{"formula": "YPdAl5", "sg": "P4/mmm", "case": "-1% uniaxial strain along [100]", "xc": "v2-sregTM", "density of states within about 0.2 eV of the Fermi level [states/eV per atom]": 0.312}
{"formula": "tetragonal CoPdSi", "sg": "P4/nmm", "case": "lattice fixed to that of PdPtSi", "xc": "r2SCAN", "density of states within about 0.2 eV of the Fermi level [states/eV per atom]": 0.556}
{"formula": "trigonal BaFeRhO6", "sg": "P312", "xc": "HSE06", "remark": "doubtful", "largest spin moment on one atom [μB]": 2.732}
{"formula": "orthorhombic Ca2PdZn2", "sg": "Immm", "xc": "PET-OMat-S (machine-learned potential)", "lowest optical phonon at the zone centre (negative if imaginary) [cm⁻¹]": 61.83}
{"formula": "Pb2Sn2MgCdS6", "sg": "C2", "xc": "r2SCAN", "hole mass (harmonic mean over directions) [m_e]": 0.289}
{"formula": "CoIr3Ge2", "sg": "P-6m2", "case": "at 6 GPa", "xc": "r2SCAN", "change in volume [%]": -2.161}
{"formula": "monoclinic Mn5Fe", "sg": "Cm", "case": "(100) in-plane biaxial strain of +0.8%", "xc": "PET-OMat-S (machine-learned potential)", "volume [Å³/atom]": 10.7}
{"formula": "AuC6F5", "sg": "Cmcm", "xc": "HSE06+D3", "volume [Å³/atom]": 13.5}
{"formula": "cubic LiZrNiIn", "sg": "F-43m", "xc": "SG4", "volume [Å³/atom]": 15.5}
{"formula": "monoclinic C4H7I2NSe2", "sg": "Cc", "xc": "SevenNet-l3i5 (machine-learned potential)", "volume [Å³/atom]": 19.2}
{"formula": "rhombohedral CoGeO3", "sg": "R32", "case": "ferromagnetically ordered", "xc": "r2SCAN", "volume [Å³/atom]": 9.7, "experiment": "CoGeO3 (C2/c): volume 11.11 Å³/atom (diffraction)"}
{"formula": "K2ZrTaC6", "sg": "Fm-3m", "xc": "MACE-MPA-0 (machine-learned potential)", "remark": "without LO-TO splitting", "top optical phonon [cm-1]": 670}
{"formula": "cubic Ca6Cr2O", "sg": "Fm-3m", "xc": "HISS", "remark": "not the ground state", "net moment [μB/atom]": 1.14}
{"formula": "cubic CoF3", "sg": "Pm-3m", "xc": "r2SCAN", "remark": "doubtful", "shear modulus (Hill average) [GPa]": 45.49, "Young's modulus (Hill average) [GPa]": 121.0, "elastic constant C11 [GPa]": 225.2, "elastic constant C12 [GPa]": 64.73, "elastic constant C44 [GPa]": 30.52, "Poisson's ratio (Hill average)": 0.330}
{"formula": "triclinic ordered Hf0.5Ti0.5MoO5", "sg": "P-1", "case": "lattice fixed to that of HfZrMo2O10", "xc": "r2SCAN", "mean distance to the nearest neighbour [Å]": 1.813, "mean distance from the Ti site to its 6 nearest neighbours [Å]": 2.010}
{"formula": "rhombohedral ordered CdS0.5Te0.5", "sg": "R3m", "case": "38% unlike-species pairs, R3m ordering", "xc": "r2SCAN", "calculated band gap [eV]": 0.46}